Calculated properties

Experimentally, CdTiO3 (Pnma) has a density of 6.5 g/cm³ (orthorhombic, 298 K) and a = 5.422, b = 7.619, c = 5.307 Å (300 K, high-resolution neutron powder diffraction, on the paper's own axes). Within HSE06, CdTiO3 in Pnma is found to have a ρ$_{calc}$ of 6.346 g cm⁻³, a mean NN distance of 2.016 angstrom, a unit cell dimension a of 5.411 angstrom, a b of 7.607 angstrom, a cell length c of 5.296 angstrom and an average Cd-site bond length (8 nearest neighbors) of 2.464 angstrom.

Fr2ZnCdAs2 in P-6m2 (+1% biaxial strain in the (0001) plane) was studied in SG4, where its mean atomic volume equals 33 Å^3/atom.

Within PBEsol, Hf$_{3}$Sn in P6$_{3}$/mmc is found to have a mean atomic volume of 21 Å^3/atom.

CaSn$_{2}$Te$_{3}$ in Immm was studied in MACE-MPA-0 (machine-learned potential), where its K$_{0}$ equals 37 GPa.

Within PBEsol, CuAg in Pmma is found to have a DOS within ~0.2 eV of E$_{F}$ of 0.336 states/eV per atom, an arithmetic mean of the Voigt and Reuss shear moduli of 29.32 GPa, an aggregate Young's modulus Y (VRH) of 82.08 GPa, a Poisson's ratio (Voigt–Reuss–Hill average) of 0.400, a longitudinal wave speed c$_{L}$ in a polycrystal of 4.162 km s⁻¹ and a polycrystalline transverse sound velocity of 1.703 km s⁻¹.

CrFe3Se4 in P-43m was studied in optB88-vdW (remark: doubtful: it includes the strain energy of another functional's geometry), where its formation enthalpy equals -0.2 eV per atom.

Within PET-OMAD-S (machine-learned potential), Ca$_{3}$Ti$_{2}$O$_{7}$ in Cmc2$_{1}$ is found to have a mean atomic volume of 12 Å^3/atom.

SrCuGa in P6$_{3}$/mmc was studied in PET-OMAD-S (machine-learned potential), where its K$_{0}$ equals 42 GPa.